Computed values

calcium-ferrite-type CaCr2O4 by hybrid HSE06, quasi-harmonic to first order -> average linear CTE (300–1000 K, HSE06) 8.91 10⁻⁶/K, average linear thermal expansion coefficient at 300 K (HSE06) 7.3 10⁻⁶/K, thermodynamic Grüneisen parameter at 300 K calculated with the HSE06 hybrid functional 1.38, HSE06 thermal pressure coefficient at 300 K 4.11 MPa/K [expt.: linear thermal expansion coefficient = 9.47 10⁻⁶/K (301 to 973 K, high-temperature synchrotron X-ray diffraction)]